DFT results

crystal; space group; system; functional; remark; result; experiment
Sr2CuZnO4; No. 123; under biaxial strain of -1% in the (001) plane; DFT-r2SCAN; -; lowest optical phonon at the zone centre (negative if imaginary) 69.63 cm⁻¹; -
LaAu4Ag2; No. 139; -; DFT-PBEsol; -; resistivity at 300 K 23.8 μΩ cm; -
Ti3Si4C7; No. 160; -; DFT-r2SCAN; -; static dielectric constant 17.1; -
TiRu2CN2; Cm; -; DFT-HSE06; doubtful: it relaxed to a cell whose proportions differ from the given one's by over 8%; volume 10.1 Å³/atom; -
cadmium germanium phosphide (CdGeP2); No. 115; -; SevenNet-0 (machine-learned potential); -; volume 23.2 Å³/atom; CdGeP2 (I-42d): volume 22.15 Å³/atom (diffraction)
Cs3Bi3Te2SSe3; No. 8; -; PET-OMat-S (machine-learned potential); -; formation energy -0.71 eV/atom; -
MnGa12; No. 204; -; SevenNet-l3i5 (machine-learned potential); without LO-TO splitting; highest zone-center phonon 131 cm-1; -
Sr2CaRuS6; No. 87; -; DFT-HSE06; -; volume 22.2 Å³/atom; -
ZrFeRhGa; F-43m; at 12 GPa; DFT-HSE06; -; volume 13.7 Å³/atom; -
Mg4IrAgSn2; P-6m2; -; DFT-PBEsol; -; "elastic constant C33 134.8 GPa; elastic constant C44 31.52 GPa; Poisson's ratio (Hill average) 0.313; longitudinal speed of sound in a polycrystal 4.336 km/s; transverse speed of sound in a polycrystal 2.260 km/s; elastic Debye temperature 277.8 K"; -
Ga2Al4P3Bi3; No. 115; -; PET-MAD-S 1.6+D3(BJ) (machine-learned potential); -; "shear modulus (Hill average) 31.74 GPa; Young's modulus (Hill average) 80.91 GPa; elastic constant C11 104.5 GPa; elastic constant C12 28.90 GPa; elastic constant C13 44.70 GPa; elastic constant C33 92.85 GPa"; -
L21 TiCu2Al; -; +2% (110) biaxial strain, out-of-plane dimension fixed; PET-OMAD-S (machine-learned potential); without LO-TO splitting; highest zone-center phonon 273 cm-1; -
Ru2IrNi2Al5; No. 99; -; DFT-PBEsol; -; "lowest optical phonon at the zone centre (negative if imaginary) 76.13 cm⁻¹; resistivity from phonons at 300 K (in the basal plane) 10.41 μΩ cm; resistivity from phonons at 300 K (along c) 22.27 μΩ cm; electron-phonon coupling constant λ 0.269; electrons' mean free path at 300 K 11.89 nm"; -
Nb3In; No. 223; at 6 gigapascals; optB88-vdW; -; volume 18.2 Å³/atom; Nb3In (Pm-3n) at ambient pressure: volume 18.64 Å³/atom (diffraction)
hexagonal diamond tin; -; under biaxial strain of -1.5% in the (0001) plane; DFT-r2SCAN; -; "density of states within about 0.2 eV of the Fermi level 0.029 states/eV per atom; energy relative to the unstrained cell 4.999 meV/atom; mean in-plane stress, positive in tension -1.575 GPa"; -
TaNbN2; P-6; -; MS0; -; volume 11.3 Å³/atom; -
TaTiNb4Si4; No. 83; -; MS2; -; formation energy -0.65 eV/atom; -
BaPtZn; No. 194; -; DFT-r2SCAN; -; volume 26.0 Å³/atom; -
InAl3P3As; No. 25; at 4.5 gigapascals; MN15; -; theoretical band gap 3.13 eV; -
Mo6PtGa; Pm-3; -; DFT-HSE06; -; theoretical band gap 0.00 eV; -
Zr3Ge3Ta2C2; No. 69; -; OFR2; -; formation energy 0.35 eV/atom; -
InSb; R-3m; -; RPA@r2SCAN; doubtful: it includes the strain energy of another functional's geometry; formation energy -0.02 eV/atom; InSb (F-43m): formation enthalpy -0.161 eV/atom (298 K)
TaRh2B4; No. 71; [001] axis strained uniaxially by -0.75%; DFT-PBEsol; -; "density of states within about 0.2 eV of the Fermi level 0.217 states/eV per atom; energy relative to the unstrained cell 0.775 meV/atom; uniaxial stress, positive in tension -3.559 GPa"; -
CdNbNi2; No. 123; -; vdW-DF-C09; -; formation energy -0.08 eV/atom; -